Calculated properties

sodium bismuth tungsten oxide NaBiW₂O₈ (I4̄); HSE06 hybrid DFT; lattice constant a 5.291 Å; lattice constant c 11.46 Å; density 7.530 g/cm³; mean distance to the nearest neighbour 1.897 Å
ordered In₀.₅Al₀.₂₅Ga₀.₂₅P₀.₅Sb₀.₅ (Cm), (010) biaxial strain, ε = -2.4%; HSE06 hybrid DFT; lattice constant a 13.81 Å; lattice constant b 4.303 Å; lattice constant c 7.177 Å; density 4.995 g/cm³; mean distance to the nearest neighbour 2.478 Å; shortest distance from Sb to its first shell of neighbours 2.605 Å
intermetallic Na₂CuBi (Cmcm); r2SCAN meta-GGA; lattice constant a 9.453 Å; lattice constant b 7.795 Å; lattice constant c 5.553 Å; density 5.170 g/cm³; mean distance to the nearest neighbour 2.897 Å
intermetallic Ni₂CuIn (P4/mmm); r2SCAN meta-GGA; lattice constant a 3.818 Å; lattice constant c 3.541 Å; density 9.513 g/cm³; mean distance to the nearest neighbour 2.604 Å; mean distance from Ni to its 12 nearest neighbours 2.636 Å
Ba₂SH₂ (P3̄m1), under an applied pressure of 4.5 GPa; r2SCAN meta-GGA; lattice constant a 4.353 Å; lattice constant c 7.123 Å; density 4.385 g/cm³; mean distance to the nearest neighbour 2.712 Å; shortest distance from Ba to its first shell of neighbours 2.614 Å; longest distance from Ba to its first shell of neighbours 2.661 Å
RbBrF₂ (P6₃/mmc), (0001) biaxial strain, ε = -1%; HSE06 hybrid DFT; lattice constant a 4.546 Å; lattice constant c 12.36 Å; density 3.053 g/cm³; mean distance to the nearest neighbour 2.185 Å; shortest distance from Br to its first shell of neighbours 1.961 Å; longest distance from Br to its first shell of neighbours 1.961 Å
ordered Ba₀.₂₅Ca₀.₇₅ZnGe (C2/m), uniaxial strain ∥ [001]: -1.6%; r2SCAN meta-GGA; lattice constant a 18.91 Å; lattice constant b 4.317 Å; lattice constant c 7.331 Å; density 4.872 g/cm³; mean distance to the nearest neighbour 2.711 Å; shortest distance from Ca to its first shell of neighbours 3.150 Å
intermetallic V₃Ni₂ (I4/mmm), uniaxial strain ∥ [001]: +1%; r2SCAN meta-GGA; lattice constant a 2.494 Å; lattice constant c 19.26 Å; density 7.493 g/cm³; mean distance to the nearest neighbour 2.494 Å; shortest distance from Ni to its first shell of neighbours 2.494 Å; longest distance from Ni to its first shell of neighbours 2.593 Å
intermetallic IrPtCuAl (F4̄3m); r2SCAN meta-GGA; lattice constant a 5.985 Å; density 14.80 g/cm³; mean distance to the nearest neighbour 2.592 Å
vanadium phosphide VP₂ (C2/m), uniaxial strain ∥ [001]: +0.8%; r2SCAN meta-GGA; lattice constant a 8.417 Å; lattice constant b 3.107 Å; lattice constant c 7.215 Å; density 4.563 g/cm³; mean distance to the nearest neighbour 2.371 Å; shortest distance from V to its first shell of neighbours 2.421 Å; vs experimental value: VP2 (C2/m): a = 8.463, b = 3.105, c = 7.169 Å (Rietveld refinement of powder XRD, on the paper's own axes); unstrained VP2 (C2/m): density 4.557 g/cm³ (X-ray)
zirconium selenide Zr₂Se (P6₃/mmc), (112̄0) biaxial strain, ε = +0.5%; r2SCAN meta-GGA; lattice constant a 3.519 Å; lattice constant c 12.40 Å; density 6.561 g/cm³; mean distance to the nearest neighbour 2.781 Å; shortest distance from Zr to its first shell of neighbours 2.781 Å; longest distance from Zr to its first shell of neighbours 2.785 Å
ordered Al₀.₂₅Ga₀.₇₅OF (P6̄m2); DFT (PBEsol); lattice constant a 6.411 Å; lattice constant c 3.841 Å; density 4.568 g/cm³; mean distance to the nearest neighbour 1.861 Å; mean distance from Ga to its 5 nearest neighbours 1.889 Å